First-principles data

Li4Ta3NbO12 in #229; DFT-PBEsol (remark: doubtful); electron effective mass: 0.40 m_e
C12H10As2Te2 in P1; HSE06+D3; calculated smallest direct gap: 1.817 eV; hole mass (harmonic mean over directions): 0.887 m_e
C6H3I2NSe3 in #2, uniaxially strained by +3% along [010], zero transverse strain; r2SCAN+D3(BJ); energy relative to the unstrained cell: 0.730 meV/atom; uniaxial stress, positive in tension: 0.402 GPa
Fe5Ir4 in #139, +3.6% shear, axes [110] and [001]; hybrid DFT (HSE06) (remark: not the ground state); calculated band gap: 0.0 eV
YTaN2O in #99, under 5 GPa; TASK; calculated smallest direct gap: 1.912 eV [expt.: YTaN2O (alloy, Pnma) at ambient pressure: band gap = 2.1 eV (diffuse reflectance)]
HfVSe3Te in #156; r2SCAN+rVV10; magnetic moment: 0.2 μB/atom
Ge3Nb3N4O6 in #38; SevenNet-0 (machine-learned potential); lowest optical phonon at the zone centre (negative if imaginary): 69.81 cm⁻¹
CaMn2As2 in #164; DFT-PBEsol (remark: not the ground state); volume: 18 Å³/atom
K2LiGaF6 in Fm-3m, at 5 GPa; GLLB-SC; hole mass (harmonic mean over directions): 3.063 m_e
PtTaNbTe6 in Cm; PBEsol+DMFT; largest lasting moment of a d shell in the paramagnet: 0.039 μB; largest instantaneous moment of a d shell: 1.740 μB; mass enhancement of the quasiparticles: 1.033
Cu2CaGeTe4 in Aem2; MACE-MPA-0 (machine-learned potential); formation energy: -0.4 eV/atom
paramontroseite VO2, ε_biax = -0.8% in the (010) plane; PBEsol+DMFT; largest lasting moment of a d shell in the paramagnet: 0.682 μB; largest instantaneous moment of a d shell: 1.584 μB; mass enhancement of the quasiparticles: 2.059
Hf3Zr3FeSb2 in P-62m; DFT (r2SCAN); density of states within about 0.2 eV of the Fermi level: 0.939 states/eV per atom
AlAsO4 in #4; DFT (r2SCAN); volume: 15 Å³/atom [expt.: AlAsO4 (P3121): volume = 13.66 Å³/atom (diffraction)]
C5H7N11O6 in #2, under 3 GPa; rVV10; calculated smallest direct gap: 1.530 eV
Sb4Se3 in #166, ε_biax = -3% in the (0001) plane; rev-vdW-DF2; volume: 28 Å³/atom
Zr3Co4Ge2Si2 in #71; DFT (r2SCAN); bulk modulus: 183 GPa
Na2ThSb2 in #164, +1.5% shear, axes [1-100] and [11-20]; DFT (r2SCAN); energy relative to the unstrained cell: 0.549 meV/atom; shear stress: 0.369 GPa
Fr3KBrCl3 in #38; DFT-PBEsol; formation energy: -1.9 eV/atom
Sc4IrCoNi2 in R-3m; MACE-MPA-0 (machine-learned potential); formation energy: -0.6 eV/atom
GeBi2Te4 in #166, ε_biax = +2% in the (10-10) plane; TASK; electron effective mass: 0.18 m_e
GaB3N4 in #44, under 2 GPa; HSE06@PBE; calculated smallest direct gap: 3.546 eV
CeSn in #221; MACE-MPA-0 (machine-learned potential); volume: 29 Å³/atom
Pd5Cu3 in #123; MACE-MPA-0 (machine-learned potential); volume: 14 Å³/atom